Computed values

vacancy-ordered double perovskite Cs2PdCl6
functional: GGA-PBE
remark: without LO-TO splitting
highest-frequency Γ mode without LO–TO splitting: 317 cm⁻¹
experimental value: highest zone-centre phonon 338 cm⁻¹ (powder, far-infrared ATR peak)

Al2AsSb [R3m, no. 160], -1% axial strain in the [11-20] direction
functional: GGA-PBEsol
remark: without LO-TO splitting
highest-frequency Γ mode without LO–TO splitting: 357 cm⁻¹

alpha-PbO2-type SnO2 [Pbcn, no. 60]
functional: MACE-MPA-0 (machine-learned potential)
remark: without LO-TO splitting
highest-frequency Γ mode without LO–TO splitting: 680 cm⁻¹
experimental value: SnO2 (rutile, P42/mnm): highest zone-centre phonon 776 cm⁻¹ (B2g Raman)

TaNbO4 [Cmmm, no. 65]
functional: MACE-MPA-0 (machine-learned potential)
remark: without LO-TO splitting
highest-frequency Γ mode without LO–TO splitting: 618 cm⁻¹

B2NP [C2/m, no. 12]
functional: PET-OMat-S+D3(BJ) (machine-learned potential)
remark: without LO-TO splitting
highest-frequency Γ mode without LO–TO splitting: 1215 cm⁻¹

WTa2 [Fmmm, no. 69]
functional: EAM (force field)
remark: without LO-TO splitting
highest-frequency Γ mode without LO–TO splitting: 179 cm⁻¹

2H-GaP
functional: GGA-PBE
remark: without LO-TO splitting
highest-frequency Γ mode without LO–TO splitting: 354 cm⁻¹
experimental value: GaP (zinc blende, F-43m): highest zone-centre phonon 367 cm⁻¹ (Raman spectroscopy)

HgZn3S2Se2 [P3m1, no. 156]
functional: GGA-PBEsol
remark: without LO-TO splitting
highest-frequency Γ mode without LO–TO splitting: 324 cm⁻¹

TaAs [I41md]
functional: GGA-PBEsol
remark: without LO-TO splitting
highest-frequency Γ mode without LO–TO splitting: 258 cm⁻¹
experimental value: highest zone-centre phonon 260.9 cm⁻¹ (non-centrosymmetric body-centred tetragonal, single crystal, 300 K, polarized Raman scattering)

Mo2SSe2Te [P3m1], at 6 GPa
functional: PBE+D3(BJ)
remark: without LO-TO splitting
highest-frequency Γ mode without LO–TO splitting: 440 cm⁻¹

ZnSnSb2 [I-42d], at 2 GPa
functional: MACE-MPA-0 (machine-learned potential)
remark: without LO-TO splitting
highest-frequency Γ mode without LO–TO splitting: 205 cm⁻¹

CsPbCl2I [Pmmm, no. 47]
functional: PET-MAD-S 1.6 (machine-learned potential)
remark: without LO-TO splitting
highest-frequency Γ mode without LO–TO splitting: 191 cm⁻¹

Y3AlN4 [R-3m, no. 166]
functional: GGA-PBE
remark: without LO-TO splitting
highest-frequency Γ mode without LO–TO splitting: 603 cm⁻¹

CuAu-ordered InGaSb2 [P-4m2, no. 115], under +5.4% shear between [110] and [001]
functional: CHGNet 0.3.0 (machine-learned potential)
remark: without LO-TO splitting
highest-frequency Γ mode without LO–TO splitting: 130 cm⁻¹

HfZn [Pm-3m, no. 221]
functional: GGA-PBEsol
remark: without LO-TO splitting
highest-frequency Γ mode without LO–TO splitting: 168 cm⁻¹

Zn2SSe [P3m1], -1.5% biaxial strain in the (0001) plane
functional: DFT-LDA
remark: without LO-TO splitting
highest-frequency Γ mode without LO–TO splitting: 319 cm⁻¹

MgGeN2 [R3m, no. 160], (0001) in-plane biaxial strain of +1.5%
functional: GGA-PBE
remark: without LO-TO splitting
highest-frequency Γ mode without LO–TO splitting: 761 cm⁻¹

orthorhombic CaBr2
functional: GGA-PBEsol
remark: without LO-TO splitting
highest-frequency Γ mode without LO–TO splitting: 211 cm⁻¹

ZrTiS4 [P-3m1, no. 164], under +5.4% shear between [0001] and [1-100]
functional: PBE+D3(BJ)
remark: without LO-TO splitting
highest-frequency Γ mode without LO–TO splitting: 368 cm⁻¹

Mg4Zn3O7 [R3m, no. 160]
functional: MACE-MPA-0 (machine-learned potential)
remark: without LO-TO splitting
highest-frequency Γ mode without LO–TO splitting: 573 cm⁻¹

Al2TeSe [R3m, no. 160]
functional: PBE+D3(BJ)
remark: without LO-TO splitting
highest-frequency Γ mode without LO–TO splitting: 447 cm⁻¹

SiCl3 [C2/m, no. 12], under +6.75% shear between [010] and [100]
functional: DFT-LDA
remark: without LO-TO splitting
highest-frequency Γ mode without LO–TO splitting: 619 cm⁻¹

Pb4S3Se [Cmmm, no. 65], (001) in-plane biaxial strain of +3%, no out-of-plane cell relaxation
functional: GGA-PBE
remark: without LO-TO splitting
highest-frequency Γ mode without LO–TO splitting: 198 cm⁻¹

CdHgSSe [R3m]
functional: DFT-LDA
remark: without LO-TO splitting
highest-frequency Γ mode without LO–TO splitting: 265 cm⁻¹